1. LaIr2B2N in I4/mmm, +0.8% uniaxial strain along [001]: HSE06 hybrid DFT (remark: without LO-TO splitting) top zone-centre optical mode 1071 1/cm
2. Ti₅Al₂ intermetallic in #12: HSE06 hybrid DFT (remark: without LO-TO splitting) top zone-centre optical mode 328 1/cm
3. Cd₄STe₃ in #8: Stillinger-Weber (force field) (remark: without LO-TO splitting) top zone-centre optical mode 342 1/cm
4. beryllium cadmium zinc telluride BeCd₂Zn₃Te₆ in #156: HSE06 hybrid DFT (remark: without LO-TO splitting) top zone-centre optical mode 473 1/cm
5. tau-MnAl in P4/mmm, -2.4% biaxial strain in the (110) plane: SevenNet-l3i5 (machine-learned potential) (remark: without LO-TO splitting) top zone-centre optical mode 326 1/cm
6. beta-Cu₂HgI₄ in #121: DFT-LDA (remark: without LO-TO splitting) top zone-centre optical mode 162 1/cm
7. Cd₃PCl₃ in #6: PET-OMat-S (machine-learned potential) (remark: without LO-TO splitting) top zone-centre optical mode 336 1/cm
8. SrAg6F8 in R-3, +1.5% uniaxial strain along [1-100]: r2SCAN meta-GGA (remark: without LO-TO splitting) top zone-centre optical mode 367 1/cm
9. spinel ZnGa2O4 in Fd-3m, -1% uniaxial strain along [111]: r2SCAN meta-GGA (remark: without LO-TO splitting) top zone-centre optical mode 714 1/cm; vs observed: unstrained ZnGa2O4 (Fd-3m): highest zone-centre phonon = 706 cm⁻¹ (powder, Raman)
10. corundum-type In₂O₃ in #167, +0.75% (112̄0) biaxial strain: r2SCAN meta-GGA (remark: without LO-TO splitting) top zone-centre optical mode 604 1/cm; vs observed: unstrained In2O3 (R-3c): highest zone-centre phonon = 590.3 cm⁻¹ (powder, room-temperature Raman scattering)
11. cubic antiperovskite Mg₃NSb: GGA-PBEsol (remark: without LO-TO splitting) top zone-centre optical mode 452 1/cm
12. 3R graphite (C), -0.8% (0001) biaxial strain: rev-vdW-DF2 (remark: without LO-TO splitting) top zone-centre optical mode 1603 1/cm; vs observed: unstrained C (diamond, Fd-3m): highest zone-centre phonon = 1332 cm⁻¹ (single crystal, T2g, Raman)
13. barium titanium nitride BaTiN₂ in #129: DFT-LDA (remark: without LO-TO splitting) top zone-centre optical mode 796 1/cm
14. K₅AuO₂Te in #123: HSE03+SOC (remark: without LO-TO splitting) top zone-centre optical mode 601 1/cm
15. CaPdCu in Imma: GGA-PBEsol (remark: without LO-TO splitting) top zone-centre optical mode 241 1/cm
16. γ''-NbNi3 in I4/mmm, +2% uniaxial strain along [001]: HSE06 hybrid DFT (remark: without LO-TO splitting) top zone-centre optical mode 255 1/cm
17. Hg5STe4 in Imm2: Stillinger-Weber (force field) (remark: without LO-TO splitting) top zone-centre optical mode 326 1/cm
18. MgPd3Au2 in P-3m1, on the lattice of MgPd3Cu2: EAM (force field) (remark: without LO-TO splitting) top zone-centre optical mode 373 1/cm
19. HfZrN2O in I4mm: PET-OMat-S+D3(BJ) (machine-learned potential) (remark: without LO-TO splitting) top zone-centre optical mode 780 1/cm
20. SrNiAu₂ intermetallic in #160: r2SCAN meta-GGA (remark: without LO-TO splitting) top zone-centre optical mode 198 1/cm
21. Na2YSbSe4 in P2/m: GGA-PBEsol (remark: without LO-TO splitting) top zone-centre optical mode 209 1/cm
22. ScTeH in #187: PBE0 (remark: without LO-TO splitting) top zone-centre optical mode 807 1/cm
23. SnPt2Se6 in C2/m: rVV10 (remark: without LO-TO splitting) top zone-centre optical mode 216 1/cm
24. Al₅P₃As₂ in #5, same cell size and shape as Ga₅P₃As₂: GGA-PBEsol (remark: without LO-TO splitting) top zone-centre optical mode 435 1/cm
25. Cd₃ZnTe₃S in #25: r2SCAN meta-GGA (remark: without LO-TO splitting) top zone-centre optical mode 256 1/cm
26. hafnium zirconium platinum selenide HfZrPtSe₆ in #156, shear strain of +2.25% between the [112̄0] and [11̄00] directions: r2SCAN+D3(BJ) (remark: without LO-TO splitting) top zone-centre optical mode 268 1/cm
27. KCd2BO3BrCl in R3, on the lattice of RbCd2BO3BrCl: Hartree-Fock (remark: without LO-TO splitting) top zone-centre optical mode 1313 1/cm
28. yttrium gold oxide YAuO₂ in #194: r2SCAN meta-GGA (remark: without LO-TO splitting) top zone-centre optical mode 682 1/cm
29. NbAu₂ intermetallic in #191, at p = 4 GPa: DFT-LDA (remark: without LO-TO splitting) top zone-centre optical mode 198 1/cm
30. In2MnHgF6 in Fm-3m: MACE-MPA-0 (machine-learned potential) (remark: without LO-TO splitting) top zone-centre optical mode 414 1/cm
31. chalcopyrite CuGaTe₂, +1.5% uniaxial strain parallel to [001]: GGA-PBEsol (remark: without LO-TO splitting) top zone-centre optical mode 205 1/cm
32. Y₂PtAg intermetallic in #225: DFT-LDA (remark: without LO-TO splitting) top zone-centre optical mode 172 1/cm